Calculated properties

With DFT (r2SCAN), we obtain for a thin (110)-oriented layer of NbMo (thickness ≈ 9 Å, W substituted for the outermost Nb) (remark: doubtful) an average DOS within approximately ±0.2 eV of the Fermi level of 0.615 states/eV per atom. With hybrid DFT (HSE06), we obtain for Zr$_5$NbC$_6$(010) surface [C2/m] (d$_{slab}$ = 9.8 Å) an average DOS within approximately ±0.2 eV of the Fermi level of 0.233 states/eV per atom. Calculations on La$_2$Ir$_2$Pt$_2$P$_3$ [I-4m2] with r2SCAN+SOC yield an average DOS within approximately ±0.2 eV of the Fermi level of 0.374 states/eV per atom. With DFT-PBEsol, we obtain for the (100) surface of TiRhCu2 [I4/mmm] (5.3 Å film) an average DOS within approximately ±0.2 eV of the Fermi level of 0.786 states/eV per atom. With PET-MAD-S 1.6 (machine-learned potential), we obtain for Cd3ZnS3Te [R3m] an elastic stiffness constant C$_{44}$ of 16.35 GPa, a Poisson's ratio from the Hill-averaged bulk and shear moduli of 0.351, a longitudinal wave speed c$_L$ in a polycrystal of 4.015 km s⁻¹, a speed of sound (shear waves, polycrystal) of 1.923 km s⁻¹ and a θ$_D$ from elastic constants of 217.4 K. With PET-OMAD-S (machine-learned potential), we obtain for a neutral tantalum vacancy ($\mathrm{Vac_{Ta}}$) (next to 4 Ta and 12 V) in Ta$_3$V$_8$Au [P3m1] (36-atom cell, μ$_i$ = μ$_i$(pure element)) a formation energy E$_f$ of 4.9 eV. Calculations on CdTe(010) surface [Pbca] (d$_{slab}$ = 4.6 Å) with HISS+SOC yield an electron affinity χ of 3.1 eV. In the lab, CdTe (F-43m) shows an electron affinity of 4.28 eV. Calculations on Ti$_2$RhNiSb$_2$(11-20) surface [R3m] (d$_{slab}$ = 10.5 Å) with DFT-PBEsol yield an average nearest-neighbor distance of 2.499 Å, a film thickness t from the outermost nuclear positions of 8.896 Å and a minimum nearest-neighbour distance of 2.364 Å. With r2SCAN+SOC, we obtain for BaRhIrSn$_2$(100) surface [P4/nmm] (d$_{slab}$ = 6.9 Å) a calculated band gap of 0.0 eV. Calculations on a 2D sheet of MnSbTe [P3m1] (3 layers thick) with r2SCAN+rVV10 yield a magnetization M of 1.0 μB per atom. With DFT-PBEsol, we obtain for ZrVN$_2$ [P3m1] an average DOS within approximately ±0.4 eV of the Fermi level of 0.634 states/eV per atom. Calculations on Nb$_6$CN$_2$ [P-31m] with PET-OMat-S (machine-learned potential) (remark: without LO-TO splitting) yield a highest-frequency Γ mode without LO–TO splitting of 628 cm^-1. With DFT (r2SCAN), we obtain for MgCd$_2$CuO$_4$ [Cmmm] an electron effective mass of 2.62 m₀. Calculations on MoW$_4$Al [C2/m] with optB88-vdW (remark: doubtful: it includes the strain energy of another functional's geometry) yield a ΔE$_{mix}$ vs. C2/m Mo$_5$Al and C2/m W$_5$Al of 19.26 meV/atom. Calculations on a neutral iron vacancy ($\mathrm{V_{Fe}}$) in Fe$_2$GaSi [P4/mmm] (32-atom host supercell) with DFT (r2SCAN) (remark: doubtful) yield a mean radial displacement of the defect's first coordination shell (positive outward) of 0.008 Å and a largest displacement of a host atom of 0.176 Å. With r2SCAN+rVV10, we obtain for Sn2S3Te [P1] an average DOS within approximately ±0.4 eV of the Fermi level of 0.150 states/eV per atom. Calculations on a neutral Ca vacancy in CaAg2Zn2 [I4/mmm] (25-atom cell) with DFT-PBEsol yield an average DOS within approximately ±0.4 eV of the Fermi level of 0.430 states/eV per atom. With DFT (r2SCAN), we obtain for HfTaCN [P3m1] an a-axis length of 3.109 Å and a c of 5.438 Å. With hybrid DFT (HSE06), we obtain for Ba$_2$LaAu(110) surface [P4mm] (d$_{slab}$ = 5.5 Å) a calculated band gap of 0.0 eV. With WC, we obtain for a neutral magnesium-on-gold antisite ($\mathrm{Mg_{Au}}$) in MgScAu$_2$ [Fm-3m] (64-atom host supercell) an average DOS within approximately ±0.4 eV of the Fermi level of 0.535 states/eV per atom. With GAM, we obtain for Ca$_3$AlO [Pm-3m] an E$_f$ of -0.9 eV/atom. With r2SCAN+D3(BJ), we obtain for a neutral interstitial argon atom ($\mathrm{Ar_{i}}$) in KNaTeBr$_6$ [P312] (27-atom host supercell) a calculated largest energy gap near the Fermi level of 2.659 eV and a calculated HOMO-LUMO energy gap ΔE$_{HL}$ of 2.659 eV. With mBEEF, we obtain for Ta substituting for Gd in GdNbO4 [C2/c] (1 in 4) a total spin magnetic moment of the cell of 21 μB and a max. atomic spin moment m$_s$ of 6.819 μB. With DFT-PBEsol, we obtain for TaVIrCo$_2$ [Cmmm] an E$_f$ of -0.3 eV/atom.